KLiTe [P4/nmm]; PET-OMAD-S (machine-learned potential); volume per atom: 29.0 Å3/atom; vs experiment: volume = 30.12 Å³/atom (diffraction)
B4 magnesium oxide; PET-OMAD-S (machine-learned potential); volume per atom: 11.9 Å3/atom; vs experiment: MgO (Fm-3m): volume = 9.35 Å³/atom (300 K, diffraction)
2H-silver indium oxide [P6<sub>3</sub>/mmc, No. 194]; WC; volume per atom: 14.9 Å3/atom; vs experiment: AgInO2 (R-3m): volume = 14.63 Å³/atom (diffraction)
Al<sub>3</sub>GaN<sub>4</sub> [P3m1, No. 156]; DFT (PBEsol); volume per atom: 10.7 Å3/atom
wurtzite copper(I) iodide [P6<sub>3</sub>mc, No. 186]; DFT (PBE); volume per atom: 28.5 Å3/atom; vs experiment: volume = 28.51 Å³/atom (diffraction)
AsNaZn [P4/nmm, No. 129], -1.5% biaxial strain in the (001) plane; PET-MAD-S 1.6+D3(BJ) (machine-learned potential); volume per atom: 19.0 Å3/atom
magnesium silicide [Fm-3m, No. 225], +0.8% uniaxial strain along [111]; DFT (PBE); volume per atom: 21.9 Å3/atom; vs experiment: unstrained Mg2Si (Fm-3m): volume = 21.22 Å³/atom (diffraction)
AlB2-type tantalum diboride; PET-MAD-S 1.6 (machine-learned potential); volume per atom: 9.1 Å3/atom; vs experiment: volume = 8.81 Å³/atom (diffraction)
yttrium dicarbide [P6/mmm, No. 191]; PET-OMAD-S (machine-learned potential) (remark: doubtful: it relaxed to a cell whose proportions differ from the given one's by over 8%); volume per atom: 10.1 Å3/atom; vs experiment: YC2 (I4/mmm): volume = 13.95 Å³/atom (diffraction)
C<sub>4</sub>SiSn<sub>3</sub> [P-43m, No. 215]; PET-OMAD-S (machine-learned potential); volume per atom: 14.3 Å3/atom
AlH3 [R-3c], -1% biaxial strain in the (10-10) plane; DFT (PBE); volume per atom: 8.7 Å3/atom; vs experiment: unstrained AlH3 (Pnnm): volume = 9.52 Å³/atom (293 K, diffraction)
SnSb [I4mm]; DFT-LDA; volume per atom: 28.7 Å3/atom; vs experiment: SnSb (Fm-3m): volume = 28.79 Å³/atom (diffraction)
O3-NaCoO2 [R-3m]; DFT (PBEsol); volume per atom: 9.3 Å3/atom
cuprous oxide [Pn-3m, No. 224]; TPSS; volume per atom: 13.1 Å3/atom; vs experiment: volume = 12.97 Å³/atom (diffraction)
fluorite-type nickel disilicide, at 6 GPa; DFT (PBE); volume per atom: 13.0 Å3/atom; vs experiment: NiSi2 (Fm-3m) at ambient pressure: volume = 13.17 Å³/atom (diffraction)
AlB2-type TiB2 [P6/mmm], at 1.5 GPa; DFT (PBEsol); volume per atom: 8.3 Å3/atom; vs experiment: TiB2 (P6/mmm) at ambient pressure: volume = 8.55 Å³/atom (diffraction)
ZrWC2 [P-6m2]; r2SCAN meta-GGA; volume per atom: 11.4 Å3/atom
molybdenum phosphide [I4<sub>1</sub>md, No. 109]; DFT (PBEsol); volume per atom: 14.2 Å3/atom; vs experiment: MoP (P-6m2): volume = 14.35 Å³/atom (diffraction)
AgPt [P4/mmm, No. 123]; r2SCAN meta-GGA; volume per atom: 16.2 Å3/atom
rhodium dioxide [P4<sub>2</sub>/mnm, No. 136], -1.5% biaxial strain in the (110) plane; r2SCAN meta-GGA; volume per atom: 10.1 Å3/atom
AlGaN<sub>2</sub> [P4/mmm, No. 123], -0.75% uniaxial strain along [110]; DFT (PBEsol); volume per atom: 8.9 Å3/atom
STeZn<sub>2</sub> [P3m1, No. 156], at 1 GPa; Stillinger-Weber (force field); volume per atom: 24.0 Å3/atom
TaP2 [P6/mmm]; r2SCAN meta-GGA; volume per atom: 14.6 Å3/atom
magnesium aluminate spinel, -3% biaxial strain in the (001) plane; TPSS; volume per atom: 9.3 Å3/atom; vs experiment: unstrained MgAl2O4 (Fd-3m): volume = 9.45 Å³/atom (diffraction)
magnesium germanium nitride [R-3m, No. 166], -0.8% uniaxial strain along [0001]; DFT (PBEsol); volume per atom: 9.4 Å3/atom
hcp zinc; DFT (PBEsol); volume per atom: 14.0 Å3/atom; vs experiment: volume = 15.21 Å³/atom (diffraction)
rock-salt sodium fluoride [Fm-3m, No. 225]; DFT (PBEsol); volume per atom: 12.4 Å3/atom; vs experiment: volume = 12.44 Å³/atom (303 K, diffraction)
L11 CuPt; r2SCAN meta-GGA; volume per atom: 13.6 Å3/atom
zinc-blende beryllium selenide, -1.5% uniaxial strain along [111]; r2SCAN meta-GGA; volume per atom: 17.1 Å3/atom
MgY [R-3m, No. 166]; DFT (PBEsol); volume per atom: 26.5 Å3/atom; vs experiment: MgY (Pm-3m): volume = 27.65 Å³/atom (diffraction)
HfNiRuSi<sub>2</sub> [I-4m2, No. 119]; revPBE; volume per atom: 14.8 Å3/atom
Heusler AlHfPd<sub>2</sub> [Fm-3m, No. 225]; r2SCAN meta-GGA; volume per atom: 16.2 Å3/atom